[DFT-PBE] ditungsten nitride (W2N) in P-31m, biaxially strained by -1% in the (0001) plane: lattice parameter a = 5.129 Å, unit-cell parameter c = 4.898 Å, mass density = 17.04 g/cc, ⟨dNN⟩ = 2.080 Å, shortest W nearest-neighbour distance = 2.067 Å, longest W–neighbour distance in the first coordination sphere = 2.125 Å [experimental value: unstrained W2N (cubic, Fm-3m): density = 17.7 g/cm³]
[DFT-PBE] ordered In0.25Ga0.25Al0.5N in P3m1, biaxially strained by -1% in the (11-20) plane: directional harmonic mean hole mass ⟨1/mh*⟩⁻¹ = 0.757 m_e
[vdW-DF] ordered MoS0.25Se1.75 in Cm, 1 GPa: calculated smallest valence-to-conduction band gap at the same k-point = 1.110 eV
[rev-vdW-DF2] trigonal tellurium in P3221, under uniaxial strain of +1.2% in the [0001] direction: softest optical mode frequency at q = 0 (negative if unstable) = 77.49 1/cm
[DFT-PBEsol] ordered Mg0.75Zn0.25O in Pm-3m: static relative permittivity = 12.7
[DFT (LDA)] Au3Co2In3 in P3m1, under uniaxial strain of +1.5% in the [0001] direction: net magnetization = 0.32 Bohr magnetons per atom
[WC] BeLiP in P4/nmm, same cell size and shape as LiBeAs (remark: doubtful): K0 = 42 GPa
[DFT (LDA)] MgCdTe2 in P4/mmm: softest optical mode frequency at q = 0 (negative if unstable) = 30.79 1/cm
[MACE-MPA-0 (machine-learned potential)] Al2O8SnZn3 in Cm: softest optical mode frequency at q = 0 (negative if unstable) = 90.79 1/cm
[DFT-r2SCAN] BiNbTe4 in Imma, biaxially strained by +0.5% in the (010) plane: lattice parameter a = 7.707 Å, lattice parameter b = 8.843 Å, unit-cell parameter c = 12.25 Å, mass density = 6.461 g/cc, ⟨dNN⟩ = 2.863 Å, shortest Te nearest-neighbour distance = 2.810 Å
[DFT-PBEsol] orthorhombic strontium hafnate in Pnma, biaxially strained by +3.6% in the (001) plane (remark: doubtful): strain energy = 29.53 meV per atom
[rSCAN] Mo3Pt2RuSi3 in P3m1: calculated bandgap = 0.00 eV
[DFT-PBEsol] NbO6SbSn2 in Pmm2: ΔEf = -1.52 eV per atom
[DFT-PBE] L21 InMnNi2: mean atomic volume = 13.9 Å³/atom [experimental value: volume = 14.01 Å³/atom (diffraction)]
[rev-vdW-DF2] WSeTe in R3m (remark: without LO-TO splitting): top zone-centre optical mode = 271 1/cm
[MACE-MPA-0 (machine-learned potential)] Hf5NbC4 in P-3m1: mean atomic volume = 15.0 Å³/atom
[rSCAN] SnMoS4, sheet: work function = 6.22 eV
[DFT-PBE] Cu3Ni in Pmmm: calculated bandgap = 0.00 eV [experimental value: Cu0.75Ni0.25 (alloy, Fm-3m): band gap = 0 eV (metallic, no gap)]
[DFT-PBE] CuZn4 in C2/m, under uniaxial strain of +3% in the [100] direction: calculated bandgap = 0.00 eV
[PBE+D3(BJ)] ReS3TeZr in P3m1, biaxially strained by +2.4% in the (0001) plane: mean atomic volume = 21.5 Å³/atom
[MACE-MPA-0 (machine-learned potential)] HfO4Sn in P-4m2: mean atomic volume = 11.5 Å³/atom
[DFT-PBEsol] MgZnSnO4 in Imma, +0.8% biaxial strain in the (001) plane: longest Zn–neighbour distance in the first coordination sphere = 2.107 Å, lattice strain perpendicular to the (001) planes = -1.124 %
[GFN1-xTB (tight binding)] body-centered cubic tin: total-energy difference E − E_Pm-3m = -675.0 meV per atom
[DFT-PBEsol] defect chalcopyrite mercury thiogallate, under uniaxial strain of -1% in the [001] direction: softest optical mode frequency at q = 0 (negative if unstable) = 58.85 1/cm, average ε∞ = 6.919, long-wavelength index of refraction (isotropic average) = 2.630 [experimental value: unstrained HgGa2S4 (I-4): refractive index = 2.5549 (at 600.9 nm, along c, 298 K)]